Computed values

monoclinic CaAg₂AlF₈ (space group No. 10)
functional: r2SCAN with spin–orbit coupling
μ_orb of Ag (spins ∥ b): 0.040 μB
orbital contribution to the Ag magnetic moment with spins oriented along [0.60 0 1]: 0.047 μB

triclinic YPd₇Au₄ (space group No. 2)
functional: DFT (r2SCAN)
density of states at the Fermi level: 0.30 per eV per atom

orthorhombic Fe₃Al₂Si₄ (space group No. 63)
functional: DFT (r2SCAN)
V/N: 12 Å³/atom
experiment: volume 12.81 Å³/atom (293 K, diffraction)

Ca2MnTaO6 (space group P-1)
functional: r2SCAN+U
shear modulus μ: 81.4 GPa
Young's modulus E: 210 GPa
Poisson coefficient: 0.29
crystal density: 5.80 g/cm³
inverse volume compressibility: 162 GPa
universal elastic anisotropy index: 0.25
experiment: CaMn0.5Ta0.5O3 (alloy, orthorhombic perovskite, Pnma): density 5.811 g/cm³ (X-ray density)

tetragonal Ca₂Ni₄Ge₃Si (space group No. 115)
functional: DFT (r2SCAN)
partial DOS of Ca 3d states at E_F per eV and Ca atom: 0.34
partial DOS of Ni 3d states at E_F per eV and Ni atom: 0.55
partial DOS of Ge 4s states at E_F per eV and Ge atom: 0.034
partial DOS of Ge 4p states at E_F per eV and Ge atom: 0.42
partial DOS of Si 3p states at E_F per eV and Si atom: 0.30

orthorhombic TiRhZn₂ (space group No. 59)
functional: DFT (r2SCAN)
Ti 3d orbital occupancy per atom: 3.1
Ti 3d-band center vs. E_F (occupied states): -2.02 eV
Rh 4d orbital occupancy per atom: 8.5
Rh 4d-band center vs. E_F (occupied states): -2.87 eV
Zn 3d orbital occupancy per atom: 9.9
Zn 3d-band center vs. E_F (occupied states): -7.52 eV

orthorhombic Ti₃Rh₅ (space group No. 65)
functional: DFT (r2SCAN)
ε″ (interband, 3 eV): 32
ε″ (interband, 5 eV): 10

NiTeSe4 (space group C2/m)
functional: r2SCAN+rVV10
Ni 3d orbital occupancy per atom: 8.6
Ni 3d-band center vs. E_F (occupied states): -2.83 eV
Te 5s orbital occupancy per atom: 1.9
Te 5s-band center vs. E_F (occupied states): -11.91 eV
Te 5p orbital occupancy per atom: 3.3
Se 4p orbital occupancy per atom: 4.4